PbCdSe2 (P4mm) (external pressure of 2 GPa) was studied in r2SCAN+rVV10, where its lattice parameter a equals 5.205 angstrom, its lattice parameter c equals 3.831 angstrom, its density equals 7.640 g cm⁻³, its average nearest-neighbor distance equals 2.760 angstrom, its d_min(Se–first shell) equals 2.671 angstrom and its longest Se–neighbour distance in the first coordination sphere equals 2.671 angstrom.

Within GFN1-xTB (tight binding), h-BN (input structure in space group P63/mmc) is found to have a volume per atom of 9 Å^3/atom. As measured, it has a volume of 9.04 Å³/atom (diffraction).

Within DFT-PBEsol, Ni (Fm-3m) (no spin) is found to have a total energy minus that of the run with ferromagnetic starting moments of 52.12 meV per Ni atom.

MoW2NbS8 (Pmm2) was studied in GFN1-xTB (tight binding) (remark: without LO-TO splitting), where its highest Γ-point phonon frequency equals 428 cm-1.

VInLi4O6 (Cm) was studied in DFT-PBEsol (remark: without LO-TO splitting), where its highest Γ-point phonon frequency equals 846 cm-1.

BiOF (R-3m) (-3.6% biaxial strain in the (0001) plane) was studied in DFT-PBEsol, where its calculated energy band gap equals 2.8 eV. When BiOF (P4/nmm) is measured, the optical gap is 3.67 eV (from a Tauc plot for an indirect gap, at an unstated temperature, by diffuse reflectance, on a powder).

Within DFT-PBE, a sheet of WCrO6 (+1% biaxial strain in its plane) (remark: doubtful) is found to have a conduction band minimum below the vacuum level of 8.1 eV.

Ti7TaSi8 (Pmmm) was studied in LAK (remark: doubtful: it includes the strain energy of another functional's geometry), where its formation energy equals -0.4 eV/atom.

Within hybrid DFT (HSE06), AlGaCu2O4 (P-3m1) ((0001) in-plane biaxial strain of -1.2%) is found to have a calculated energy band gap of 2.9 eV. Experimentally, unstrained CuAl0.5Ga0.5O2 (alloy, R-3m) has a band gap of 2.84 eV (optical absorption).

ScLaSi2O7 (C2) was studied in DFT-PBE (remark: doubtful), where its direction-averaged hole mass mh (harmonic mean) equals 2.056 m_e.

In2TeSe (R3m) was studied in GW (G0W0@PBE) (remark: doubtful: the result may have an error that comes from the set-up or the analysis), where its calculated energy band gap equals 0.2 eV.

FeCo3S8 (R-3) (+2% biaxial strain in the (0001) plane, other dimensions held) was studied in DFT (LDA), where its average DOS within approximately ±0.4 eV of the Fermi level equals 0.524 states/eV per atom, its electron spin polarization in an energy window around EF equals 36.62 % and its maximum site-projected spin moment equals 0.790 μ_B.